First-principles data

Experiment gives unstrained HgI2 (P42/nmc) a band gap of 2.13 eV (300 K).
Q: What does PBEsol0 give for α-HgI2 (space group P42/nmc) (+2.4% biaxial strain in the (001) plane, other dimensions held)?
A: The calculated lowest direct bandgap is 2.555 eV.

Task: estimate the HSEsol result for tetragonal PbCaTi2O6 (space group P4/mmm).
Answer: calculated lowest direct bandgap 3.421 eV

When ZrTiO4 (alloy, Pbcn) is measured, the band gap is 3.65 eV (diffuse reflectance at room temperature).
Task: estimate the HSEsol result for ZrTiO4 (space group I-4m2).
Answer: calculated lowest direct bandgap 4.050 eV

Task: estimate the PBE+D3(BJ) result for trigonal Al4Te2SeS (space group P3m1).
Answer: calculated lowest direct bandgap 1.400 eV

Experiment gives unstrained BeO (wurtzite, P63mc) a band gap of 10.6 eV.
Task: estimate the r2SCAN result for cubic BeO (space group F-43m) (+1.6% equibiaxial strain in (111)).
Answer: calculated lowest direct bandgap 8.099 eV

Task: estimate the r2SCAN result for rhombohedral Mn2PI (space group R-3m).
Answer: calculated lowest direct bandgap 1.874 eV

Task: estimate the PBE+D3(BJ) result for GeSi2N4 (space group Cc) (-0.75% biaxial strain in the (001) plane).
Answer: calculated lowest direct bandgap 3.608 eV

Q: What does PBEsol give for orthorhombic HfTi3O8 (space group Immm)?
A: The calculated lowest direct bandgap is 2.038 eV.

Task: estimate the B3LYP result for tetragonal PbTiO3 (space group P4mm) (+2% biaxial strain in the (001) plane).
Answer: calculated lowest direct bandgap 3.421 eV

Task: estimate the HSE06@PBE result for Si2GeO6 (space group C222) (+1.5% biaxial strain in the (001) plane).
Answer: calculated lowest direct bandgap 6.611 eV

Q: What does HSEsol give for trigonal GaAl5P3As3 (space group P3m1)?
A: The calculated lowest direct bandgap is 2.204 eV.

Experimentally, unstrained CsMgCl3 (P63/mmc) has a band gap of 8.5 eV.
Task: estimate the r²SCAN+D4 result for hexagonal CsMgCl3 ((0001)-plane biaxial strain: +1%, cell clamped out of plane).
Answer: calculated lowest direct bandgap 5.818 eV